Simulation summary

| compound | space group | case | theory | remark | result | lab value |
|---|---|---|---|---|---|---|
| Ca6S5 | C2/m | (010) surface, 17.9 Å film | WC | - | IP 2.95 eV | - |
| Ta3W3S6SbTe5 | Cm | far pair | r2SCAN+D3(BJ) | doubtful: the cells may differ in a second way, such as a distortion that only some of them made, so their differences needn't come from the stated change | pair binding energy (negative = bound) -0.104 eV | - |
| Pb₃SnTeSSe₂ | C2/m | - | DFT-r2SCAN | - | average nearest-neighbor distance around S (CN = 6) 3.045 Å; average nearest-neighbor distance around Te (CN = 6) 3.144 Å | - |
| Pd$_{8}$Au | I4/mmm | - | DFT-PBEsol | - | density of states N(E) averaged over approximately E$_{F}$ ± 0.2 eV 1.981 states/eV per atom | - |
| Fe$_{4}$Ir | - | (110)-oriented film, around 9 Å thick, {310} surface in the parent cubic setting, substitutional Mo on the outermost Fe sites | DFT-PBEsol | - | E$_{vac}$ − E$_{F}$ 3.93 eV | - |
| MgLaSn$_{6}$ | P4/mmm | neutral Mg-on-La antisite defect, 32 atoms per supercell, pure elements as reference | SevenNet-0 (machine-learned potential) | - | E$_{form}$ 2.45 eV | - |
| Sc$_{3}$Zr | P4/mmm | (110) slab, 11.3 Å thin film | DFT (LDA) | - | density of states N(E) averaged over approximately E$_{F}$ ± 0.2 eV 1.947 states/eV per atom | - |
| CaAuAl | P4/nmm | (100) slab, 6.4 Å thin film | DFT-PBEsol | - | E$_{vac}$ − E$_{F}$ 3.43 eV | - |
| AuCu$_{2}$ | I4/mmm | - | N12 | doubtful: it includes the strain energy of another functional's geometry | formation energy per atom -0.04 eV per atom | - |
| ordered Sr$_{0.2}$Ca$_{0.8}$O | C2/m | (010) slab, 6.8 Å thin film | HISS | - | computed energy gap 3.85 eV | - |
| orthorhombic V₂TiMoO₈ | Immm | (001) slab, 9.8 Å thick layer | DFT-PBEsol | - | density of states N(E) averaged over approximately E$_{F}$ ± 0.2 eV 0.488 states/eV per atom; spin polarization near E$_{F}$ 31.65 %; maximum site-projected spin moment 1.211 Bohr magnetons | - |
| Ti$_{4}$CP$_{2}$N | P$\bar{3}$m1 | As substitutional on P, sublattice concentration 1/8 | DFT-PBEsol | - | density of states N(E) averaged over approximately E$_{F}$ ± 0.4 eV 0.448 states/eV per atom | - |
| BaAuSbSe$_{3}$ | P2$_{1}$/m | - | DFT-PBEsol | - | bulk modulus B$_{0}$ 44 GPa | - |
| Ba$_{3}$SiO$_{5}$ | I4/mcm | - | DFT-HSE06 | - | unit cell dimension a 7.302 Å; unit-cell edge length c 11.25 Å | a = 7.302, c = 11.218 Å (diffraction) |
| Sb3AsSe6 | P21/m | sheet, 1 layer | HSE06+D3 | - | EA 4.18 eV | - |
| HfVS$_{2}$Te$_{2}$ | P2/m | - | r2SCAN+D3(BJ) | - | unit cell dimension a 6.276 Å; lattice parameter b 3.569 Å; unit-cell edge length c 6.480 Å | - |
| LaCu3P2 | C2/m | (100) surface, 13.2 Å film | DFT-HSE06 | - | computed energy gap 0.00 eV | - |
| Sc$_{5}$Pd$_{4}$Al | P4/mmm | - | DFT-r2SCAN | - | formation energy per atom -0.84 eV per atom | - |
| W$_{6}$Ag | C2/m | (110) slab, 8.1 Å thin film | optB88-vdW | doubtful: it includes the strain energy of another functional's geometry | surface energy 3.42 J/m^2 | - |
| Sc$_{3}$In$_{2}$Te$_{6}$ | C2/m | (010) slab, 12.3 Å thin film | DFT-r2SCAN | - | ⟨d$_{NN}$⟩ 2.893 Å; geometric slab thickness excluding atomic radii 10.91 Å; shortest interatomic distance 2.758 Å | - |
| La$_{2}$Rh$_{4}$Ga$_{3}$Al | P$\bar{4}$m2 | neutral vacancy on the Rh sublattice (site 3 of 3), 30-atom supercell | r2SCAN+D3(BJ)-ATM | - | density of states N(E) averaged over approximately E$_{F}$ ± 0.4 eV 0.534 states/eV per atom | - |
| CaAu$_{6}$Zn$_{6}$ | P6/mmm | neutral Zn-on-Au antisite defect (14-fold site), 39-atom supercell | DFT-r2SCAN | - | mean outward displacement of first-shell atoms from the defect site -0.014 Å; maximum host-atom displacement 0.053 Å | - |
| Ca3Al2Ge4 | C2/m | (110) surface, 11.5 Å film | DFT-PBEsol | - | E$_{vac}$ − E$_{F}$ 3.41 eV | - |
| Ir$_{3}$Sn$_{4}$ | P$\bar{1}$ | - | DFT (LDA) | - | density of states N(E) averaged over approximately E$_{F}$ ± 0.4 eV 0.535 states/eV per atom | - |